Computed values

ordered Ba0.25Sr0.5Ca0.25O (Cmmm), (001) in-plane biaxial strain of -0.8% by DFT (PBEsol) -> V/N 17 Å^3/atom
ordered Sc0.5Al0.5N (Pmc2_1) by SCAN+rVV10 (remark: doubtful: it relaxed to a cell whose proportions differ from the given one's by over 8%) -> V/N 12 Å^3/atom
ordered PbMnS1.5Te0.5 (Pm) by optPBE-vdW -> V/N 27 Å^3/atom
CdHg3Sn4Se4 (P3m1) by r2SCAN meta-GGA -> V/N 28 Å^3/atom
C15 TiCr2, -0.5% [111] uniaxial strain by DFT (PBEsol) -> V/N 13 Å^3/atom [observed: unstrained TiCr2 (P63/mmc): volume 14.05 Å³/atom (diffraction)]
Pt2Ge2TeS (P21) by DFT (PBEsol) -> V/N 19 Å^3/atom
Ba2PbSnSe3S (Pm), +1% [001] uniaxial strain by DFT (PBEsol) -> V/N 31 Å^3/atom
TiNi2 (Fd-3m), +1.6% [001] uniaxial strain by PET-OMAD-S (machine-learned potential) -> V/N 12 Å^3/atom